First-principles data

| Compound | Symmetry | Case | Functional | Remark | Result | measured |
|---|---|---|---|---|---|---|
| V4N | Pm-3m | - | PBEsol | without LO-TO splitting | highest Γ-point phonon frequency 731 cm-1 | - |
| MnPS3 | C2/m | - | rSCAN | - | maximum local spin moment 4.354 μ_B | ordered moment 4.43 μB (for Mn, by neutron diffraction) |
| Ba2ZnWO6 | Fm-3m | - | PBEsol | without LO-TO splitting | highest Γ-point phonon frequency 802 cm-1 | highest zone-centre phonon 822 cm⁻¹ (powder, Raman) |
| NaBiSeTe | P3m1, No. 156 | - | AM05 | - | ΔEf -0.46 eV atom⁻¹ | - |
| ordered ZnSe0.5Te0.5 | P-4m2, No. 115 | +2% uniaxial strain along [110] | Stillinger-Weber (force field) | without LO-TO splitting | highest Γ-point phonon frequency 312 cm-1 | - |
| ordered LiCl0.75Br0.25 | Cmmm, No. 65 | - | revPBE | - | mh* (harmonic average over directions) 0.982 m_e; Hill shear modulus 15.50 GPa; Young's modulus E in the Hill approximation 38.78 GPa | - |
| Ga2Al3Sb2As3 | Cm, No. 8 | - | PBEsol | - | ΔEf -0.27 eV atom⁻¹ | - |
| Bi2Ni2Al2O9 | Pbam, No. 55 | - | PBE+U | - | magnetic moment per atom 0.13 μB/atom | - |
| Hg2Zn4Se3Te3 | P3m1 | +6.75% shear strain between [11-20] and [0001] | PBEsol | - | wavenumber of the lowest-lying optical phonon at the Brillouin zone centre (negative if imaginary) 18.70 cm-1 | - |
| AgGeAs | P4_2/mmc, No. 131 | - | PBEsol | - | wavenumber of the lowest-lying optical phonon at the Brillouin zone centre (negative if imaginary) -67.33 cm-1 | - |
| SrBiO2I | Cmcm, No. 63 | -1.5% uniaxial strain along [100] | PET-OMAD-S (machine-learned potential) | - | wavenumber of the lowest-lying optical phonon at the Brillouin zone centre (negative if imaginary) 51.67 cm-1 | - |
| ordered KCl0.2Br0.8 | I4/mmm, No. 139 | - | PBEsol+D3 | - | mh* (harmonic average over directions) 1.429 m_e; Hill shear modulus 8.20 GPa; Young's modulus E in the Hill approximation 20.94 GPa; elastic constant C11 26.04 GPa; elastic constant C12 16.19 GPa | - |
| ordered W0.5Mo0.5Se2 | P-6m2, No. 187 | +1% biaxial strain in the (0001) plane | rev-vdW-DF2 | without LO-TO splitting | highest Γ-point phonon frequency 340 cm-1 | - |
| ZnSiO3 | R32, No. 155 | - | rigid-ion Morse (force field) | - | bulk elastic modulus 220 GPa | ZnSiO3 (ilmenite): bulk modulus 216 GPa (K' assumed 4, static compression XRD) |
| MgZn4O8 | F-43m, No. 216 | - | MACE-MPA-0 (machine-learned potential) | - | Hill shear modulus 8.93 GPa; Young's modulus E in the Hill approximation 25.66 GPa; elastic constant C11 71.99 GPa; elastic constant C12 64.46 GPa; elastic constant C44 15.73 GPa | - |
| ordered SnS1.5Se0.5 | Pm, No. 6 | - | PBE+D3(BJ) | - | Sn-site bond length averaged over the 6 nearest neighbours 2.616 Å | - |
| In3GaSb4 | Amm2 | - | PET-OMat-S (machine-learned potential) | without LO-TO splitting | highest Γ-point phonon frequency 178 cm-1 | - |
| RhCu2 | I4/mmm | - | SevenNet-0 (machine-learned potential) | - | atomic volume 12.9 Å³/atom | - |
| MgZn5Se3Te3 | P3m1, No. 156 | - | PBEsol | - | density 5.197 g/cm3; mean nearest-neighbour distance 2.514 Å; a-axis lattice constant 4.158 Å; unit-cell edge length c 20.72 Å; Mg-site bond length averaged over the 4 nearest neighbours 2.715 Å | - |
| CoFe | Pm-3m, No. 221 | - | PBE | doubtful: it includes the strain energy of another functional's geometry | total energy with respect to the R-3m-ordered phase -131.0 meV per atom | - |
| Y2Cr2O3S3 | P-4m2, No. 115 | - | LDA | - | N(E) within ~0.2 eV of EF 0.362 states/eV per atom; spin polarisation near the Fermi level 92.68 %; maximum local spin moment 2.853 μ_B | - |
| PbFe2O4 | Cc | +1.5% shear strain between [010] and [001] | CHGNet 0.3.0 (machine-learned potential) | - | strain energy 0.151 meV per atom; tangential stress 0.177 GPa | - |
| cubic K2SiF6 | Fm-3m, No. 225 | - | PBE | - | computed smallest direct gap 7.201 eV | optical gap 9.6 eV (powder, 7.3 K, exciton peak in synchrotron VUV luminescence excitation spectrum) |
| zinc-blende GaN | F-43m, No. 216 | - | GLLB-SC | - | computed band gap 3.01 eV | band gap 3.3 eV (cubic) |